DFT results

At the PET-OMat-S (machine-learned potential) level, Zn3SSe2 (I-4m2) shows a ΔE_f of -0.7 eV per atom.
According to PBE+D3(BJ), α-Bi2SeO5 (+1.6% (001) biaxial strain) has a maximum first-shell bond length around selenium of 1.750 angstrom and an out-of-plane strain normal to (001) of -0.823 %.
According to GGA-PBE, SrZrO3 (strontium zirconium trioxide) (P4mm, #99) has a mean atomic volume of 15 Å3/atom. Measurements on SrZrO3 (Pnma) find a volume of 13.79 Å³/atom (diffraction).
At the PBE+D3(BJ) level, InS (indium(II) sulfide) (P6_3/mmc, #194) (keeping the InSe lattice) shows a frequency of the lowest Γ-point optical mode (negative values denote imaginary frequencies) of 13.82 cm^-1.
According to GLLB-SC, a sheet of ZrPtSSe3 has a calculated bandgap of 1.1 eV.
According to r2SCAN+rVV10, GeBi2Sb2I2 (R-3m, #166) has a mean atomic volume of 33 Å3/atom.
According to GGA-PBE, Cd2ZnTe3 (Cm, #8) (ε_[001] = +1%, uniaxial) has a directionally averaged hole effective mass (harmonic mean) of 0.146 m₀, a strain energy of 0.389 meV per atom and a uniaxial stress (tension positive) of 0.433 GPa.
At the GGA-PBEsol level, TaWC (P3m1, #156) (keeping the TaNbC lattice) shows a density of states N(E) averaged over approximately E_F ± 0.2 eV of 0.356 states/eV per atom, a mean carrier speed at the Fermi energy of 6.508 10⁵ m/s, a direction-averaged Drude plasma frequency of 5.604 eV, a ħω_p,ab of 5.426 eV, a ρ × λ (directional average) of 11.10 10⁻¹⁶ Ω m² and a basal-plane ρλ of 11.63 10⁻¹⁶ Ω m².